Formula & Symmetry & System & experiment & Method & Result \\
\hline
Mg2CuInS4 & I-42m & - & - & PBEsol & softest optical mode frequency at q = 0 (negative if unstable) 80.09 cm-1 \\
Fe6TlGe & P4/mmm & - & - & PBEsol & net spin moment 1.7 μB/atom \\
C16H6N4O4 & P21 & at 4.5 GPa & - & PBE0 & computed band gap 2.4 eV \\
HfWSi2C4 & P3m1 & P3m1 order with 10% unlike pairs & - & PBEsol & V/N 12 Å3/atom \\
ErAuCu4 & F-43m, no. 216 & - & - & PBEsol & net spin moment 0.4 μB/atom \\
GdLi2Au3 & P4/mmm, no. 123 & - & - & SevenNet-l3i5 (machine-learned potential) & arithmetic mean of the Voigt and Reuss shear moduli 19.24 GPa; polycrystalline Young's modulus (Hill) 51.96 GPa; stiffness matrix element C11 63.72 GPa; stiffness matrix element C12 43.36 GPa; stiffness matrix element C13 59.11 GPa; stiffness matrix element C33 115.6 GPa \\
CO2-I & - & pressure: 2 GPa & CO2 (Pa-3) at ambient pressure: volume = 14.82 Å³/atom (150 K, diffraction) & rev-vdW-DF2 & V/N 12 Å3/atom \\
Mn2PtPdNi2 & P4/mmm, no. 123 & pressure: 2 GPa & - & PBEsol+SOC & net spin moment 1.5 μB/atom \\